We ran DFT-r2SCAN on RbTaO3 (R-3) (remark: without LO-TO splitting) and found that its maximum zone-center phonon frequency (no LO-TO splitting) is 786 cm⁻¹.

When β-gallium(II) sulfide is calculated with PET-MAD-S 1.6+D3(BJ) (machine-learned potential) (remark: without LO-TO splitting), the maximum zone-center phonon frequency (no LO-TO splitting) is 365 cm⁻¹. Measurements on GaS (P63/mmc) find a highest zone-centre phonon of 357.6 cm⁻¹ (β, 298 K, A1g mode, Raman).

When ordered Hg0.4Cd0.6S0.4Te0.6 (Imm2) is calculated with DFT-r2SCAN (remark: without LO-TO splitting), the maximum zone-center phonon frequency (no LO-TO splitting) is 246 cm⁻¹.

We ran DFT-PBEsol on Ba2HN2 (C2/c) ((001) in-plane biaxial strain of +2%, no out-of-plane cell relaxation) (remark: without LO-TO splitting) and found that its maximum zone-center phonon frequency (no LO-TO splitting) is 1323 cm⁻¹.

When C3NSc5 (P6_3mc) (applied [0001]–[1-100] shear of +4.5%) is calculated with MACE-MPA-0 (machine-learned potential) (remark: without LO-TO splitting), the maximum zone-center phonon frequency (no LO-TO splitting) is 574 cm⁻¹.

When the lanthanum platinum telluride La2PtTe (R-3m) is calculated with optB88-vdW (remark: without LO-TO splitting), the maximum zone-center phonon frequency (no LO-TO splitting) is 138 cm⁻¹.

We ran DFT (LDA) on AsInS4 (I-4) (remark: without LO-TO splitting) and found that its maximum zone-center phonon frequency (no LO-TO splitting) is 399 cm⁻¹.

When C7Mo2Si2Ti3 (R3m) (under biaxial strain of -0.75% in the (0001) plane) is calculated with SevenNet-0 (machine-learned potential) (remark: without LO-TO splitting), the maximum zone-center phonon frequency (no LO-TO splitting) is 785 cm⁻¹.

When the cadmium aluminum oxide Cd2Al2O5 (Ima2) is calculated with r2SCAN+D3(BJ) (remark: without LO-TO splitting), the maximum zone-center phonon frequency (no LO-TO splitting) is 832 cm⁻¹.

We ran DFT-r2SCAN on FeAl3 (P42/mnm) (remark: without LO-TO splitting) and found that its maximum zone-center phonon frequency (no LO-TO splitting) is 446 cm⁻¹.

When beryllium sulfide (BeS) (P-3m1) is calculated with HSE06+D3 (remark: without LO-TO splitting), the maximum zone-center phonon frequency (no LO-TO splitting) is 611 cm⁻¹.

We ran DFT-PBEsol on RaMgPH (P3m1) (-0.5% biaxial strain in the (0001) plane) (remark: without LO-TO splitting) and found that its maximum zone-center phonon frequency (no LO-TO splitting) is 950 cm⁻¹.

We ran DFT-PBEsol on PtAg2Cu3 (P2/m) (remark: without LO-TO splitting) and found that its maximum zone-center phonon frequency (no LO-TO splitting) is 235 cm⁻¹.

We ran DFT (LDA) on TiRhAl2 intermetallic (P-6m2) (using the TiAgAl2 cell parameters) (remark: without LO-TO splitting) and found that its maximum zone-center phonon frequency (no LO-TO splitting) is 290 cm⁻¹.

When BeZnPb2As4 (I-42m) is calculated with DFT-r2SCAN (remark: without LO-TO splitting), the maximum zone-center phonon frequency (no LO-TO splitting) is 467 cm⁻¹.

When LiTaOsSn intermetallic (F-43m) is calculated with DFT-PBEsol (remark: without LO-TO splitting), the maximum zone-center phonon frequency (no LO-TO splitting) is 414 cm⁻¹.

We ran SevenNet-0 (machine-learned potential) on Ca2Ga4O7S (R3m) (remark: without LO-TO splitting) and found that its maximum zone-center phonon frequency (no LO-TO splitting) is 652 cm⁻¹.

When V2MoRu intermetallic (P4/mmm) is calculated with DFT-r2SCAN (remark: without LO-TO splitting), the maximum zone-center phonon frequency (no LO-TO splitting) is 302 cm⁻¹.

When Mo2S3Se3Ti (P3m1) is calculated with r2SCAN+rVV10 (remark: without LO-TO splitting), the maximum zone-center phonon frequency (no LO-TO splitting) is 404 cm⁻¹.

We ran DFT-PBEsol on GeSb2Se2Te2 (R-3m) (under biaxial strain of +2% in the (10-10) plane) (remark: without LO-TO splitting) and found that its maximum zone-center phonon frequency (no LO-TO splitting) is 173 cm⁻¹.

When AsBrTe (P3m1) is calculated with DFT (LDA) (remark: without LO-TO splitting), the maximum zone-center phonon frequency (no LO-TO splitting) is 236 cm⁻¹.

When Al2Co3Ge (P4/mmm) is calculated with HSEsol (remark: without LO-TO splitting), the maximum zone-center phonon frequency (no LO-TO splitting) is 386 cm⁻¹.

When TiNiCuAl intermetallic (P6_3mc) is calculated with PET-OMat-S (machine-learned potential) (remark: without LO-TO splitting), the maximum zone-center phonon frequency (no LO-TO splitting) is 357 cm⁻¹.

When tetradymite-type Bi2Se2Te ((0001) in-plane biaxial strain of +1.5%, no out-of-plane cell relaxation) is calculated with rVV10 (remark: without LO-TO splitting), the maximum zone-center phonon frequency (no LO-TO splitting) is 152 cm⁻¹. Experiment gives unstrained Bi2Se2Te (rhombohedral tetradymite-type, R-3m) a highest zone-centre phonon of 159 cm⁻¹ (300 K, polarised micro-Raman).